Task: estimate the PBEsol result for Ba2MgTe2I2 [I4/mmm].
Answer: formation energy per atom -1.54 eV atom⁻¹

Q: What does r2SCAN+D3(BJ) give for SiSSe [C2/m] (-4.5% biaxial strain in the (001) plane)?
A: The wavenumber of the lowest-lying optical phonon at the Brillouin zone centre (negative if imaginary) is 66.22 1/cm.

Task: estimate the HISS result for CuPdAs [P4/nmm] (on the lattice of RhPdAs).
Answer: density of states within about 0.2 eV of the Fermi energy 0.347 states/eV per atom

Task: estimate the r2SCAN result for the lanthanum yttrium copper oxide LaY$_{2}$Cu$_{3}$O$_{6}$ [No. 12].
Answer: ΔE$_{mix}$ vs. R$\bar{3}$m YCuO$_{2}$ and R$\bar{3}$m LaCuO$_{2}$ 8.990 meV/atom

Task: estimate the HSE06 result for KLuO2 [P63/mmc].
Answer: calculated band-gap energy 5.44 eV

Q: What does optB88-vdW give for chromium disilicide [No. 139]?
A: The density of states within about 0.2 eV of the Fermi energy is 0.099 states/eV per atom.

Task: estimate the HSEsol result for Al$_{3}$Ga$_{4}$N$_{3}$Sb$_{4}$ [No. 160].
Answer: volume per atom 19.9 Å³ per atom

Q: What does HSE06 give for HfRb$_{2}$Br$_{4}$I$_{2}$ [No. 12] (uniaxially strained by -1.2% along [010])?
A: The calculated smallest direct gap is 3.866 eV.

Task: estimate the r2SCAN result for zinc-blende AlAs [F-43m] (remark: without LO-TO splitting).
Answer: maximum zone-center phonon frequency (no LO-TO splitting) 359 1/cm
When it is measured, the highest zone-centre phonon is 363 cm⁻¹ (zinc blende, Raman).

Task: estimate the MACE-MPA-0+D3(BJ) (machine-learned potential) result for Zn$_{2}$CdRbCsO$_{4}$ [No. 8].
Answer: Voigt–Reuss–Hill shear modulus 12.09 GPa, modulus of elasticity (Hill average) 33.44 GPa, largest normal-mode wavenumber at the simulation cell's Brillouin-zone center 450.6 1/cm, Hill-averaged Poisson ratio 0.383, longitudinal acoustic velocity (polycrystalline average) 3.342 km/s and S-wave velocity of the polycrystalline material 1.454 km/s

Q: What does PBEsol give for Zr$_{3}$CN$_{2}$ [No. 8]?
A: The wavenumber of the lowest-lying optical phonon at the Brillouin zone centre (negative if imaginary) is 121.0 1/cm, the electron-phonon coupling constant λ is 0.813 and the electron mean free path at 300 K is 2.145 nm.

Task: estimate the r2SCAN result for the calcium tantalum niobium oxide Ca$_{2}$TaNbO$_{7}$ [No. 8].
Answer: hole effective mass (harmonic mean over directions) 1.841 mₑ, largest normal-mode wavenumber at the simulation cell's Brillouin-zone center 892.8 1/cm and ΔE$_{mix}$ vs. C2/m Ca$_{2}$Nb$_{2}$O$_{7}$ and C2/m Ca$_{2}$Ta$_{2}$O$_{7}$ 0.016 meV/atom

Q: What does PBEsol give for ordered Mg$_{0.2}$Cd$_{0.2}$Hg$_{0.6}$S [No. 160] (remark: without LO-TO splitting)?
A: The maximum zone-center phonon frequency (no LO-TO splitting) is 351 1/cm.

Task: estimate the SOGGA result for intermetallic Mg$_{2}$WCu$_{3}$ [No. 123].
Answer: volume per atom 14.2 Å³ per atom

Q: What does PBEsol give for LiNa$_{2}$SbS$_{4}$ [No. 111]?
A: The Voigt–Reuss–Hill shear modulus is 4.15 GPa, the modulus of elasticity (Hill average) is 10.70 GPa, the C$_{11}$ is 20.94 GPa, the C$_{12}$ is 2.66 GPa and the C$_{13}$ is 2.24 GPa.

Task: estimate the GFN1-xTB (tight binding) result for Ga$_{2}$AlPAs$_{2}$ [No. 119] (uniaxially strained by +3% along [100]).
Answer: energy relative to the unstrained structure 5.014 meV/atom and tension-positive uniaxial stress 2.315 GPa